- Li1 Lu2 Pt1 (Fm-3m): DFT (PBEsol) lattice parameter along the a axis 6.794 angstrom, theoretical density 11.69 g/cm³, ⟨d_NN⟩ 2.942 angstrom, minimum first-shell distance around Pt 2.942 angstrom, largest Pt–ligand distance in the first coordination shell 2.942 angstrom
- ordered In0.6Ga0.2Al0.2N (Cm): DFT (PBEsol) average electron effective mass 0.11 m_e
- Ir1 Ni2 Ta3 (Pmma): DFT (PBE) formation energy -0.31 eV/atom
- Bi1 Na1 O6 Zr2 (R3): DFT (PBEsol) average electron effective mass 0.66 m_e
- Ge1 O2 Pb1 (Cm), under 2 GPa pressure: HSE06@PBE theoretical lowest direct bandgap 2.228 eV
- Ga1 Mg1 O4 Sc1 (R3m): r2SCAN meta-GGA (remark: doubtful) direction-averaged hole mass m_h (harmonic mean) 1.447 m_e
- Li3 Ni2 O6 Sb1 (C2/m), C2/m-type order, 56% pairs of dissimilar atoms: LDA+U net magnetization 0.33 Bohr magnetons per atom
- Hf1 Li2 Pb1 Se4 (Pmm2): PET-OMat-S (machine-learned potential) formation energy -1.04 eV/atom
- C1 In1 Sc1 Zr1 (P-6m2), ε_biax = -3% in the (10-10) plane, all other strains zero: DFT (PBEsol) D(E) averaged from about 0.2 eV below to about 0.2 eV above E_F 0.584 states/eV per atom, elastic strain energy 29.05 meV/atom, mean in-plane stress (negative in compression) -9.126 GPa
- Si8C7Ge (Pm): r2SCAN meta-GGA (remark: doubtful: it includes the strain energy of another functional's geometry) formation energy -0.07 eV/atom
- O10 Ta3 V1 (Pm), under 10 GPa pressure: optB88-vdW+U direction-averaged hole mass m_h (harmonic mean) 2.554 m_e
- BaMgC2O6 (R-3m): PET-OMAD-S (machine-learned potential) cell volume per atom 12.1 A^3/atom [lab value: volume 12.21 Å³/atom (diffraction)]
- Ca2 O6 Si1 Ti1 (Fm-3m): r2SCAN+D3(BJ) average electron effective mass 1.08 m_e
- trigonal Te (P3121): PBE+D3(BJ) (remark: without LO-TO splitting) highest-frequency Γ mode without LO–TO splitting 136 cm^-1 [lab value: highest zone-centre phonon 144 cm⁻¹ (crystalline tellurium (helical chains), Raman spectroscopy)]
- tausonite (SrTiO3), +2% (001) biaxial strain: DFT (PBEsol) cell volume per atom 12.2 A^3/atom [lab value: unstrained SrTiO3 (Pm-3m): volume 11.91 Å³/atom (diffraction)]
- Ba2 O3 Zn1 (C2/c): DFT (PBEsol) (remark: doubtful) direction-averaged hole mass m_h (harmonic mean) 1.998 m_e
- Ga1 N4 Y3 (P3m1): DFT (PBEsol) (remark: without LO-TO splitting) highest-frequency Γ mode without LO–TO splitting 586 cm^-1
- ordered Ge0.75Si0.25 (Cm): DFT (PBE) cell volume per atom 22.9 A^3/atom
- N2 Ta1 Ti1 (P-3m1): r2SCAN meta-GGA (remark: without LO-TO splitting) highest-frequency Γ mode without LO–TO splitting 513 cm^-1
- Hf5CN4 (R-3m), +3% biaxial strain in the (0001) plane, other dimensions held: DFT (PBEsol) (remark: doubtful) elastic strain energy 39.65 meV/atom
- ordered Mo0.25W0.75S2, 2D form: HSEsol IP 6.18 eV
- Al2 As3 Ga1 (P3m1): r2SCAN meta-GGA cell volume per atom 22.9 A^3/atom
- MgCoO2 (Pmc21): LDA+U largest local magnetic moment (spin contribution) 2.496 μB
- beta-Sn3N4 (P63/m): PBEsol+D3 (remark: doubtful) elastic tensor component C11 107.6 GPa, elastic tensor component C12 149.5 GPa, elastic tensor component C13 72.28 GPa, elastic tensor component C33 247.3 GPa, elastic tensor component C44 31.68 GPa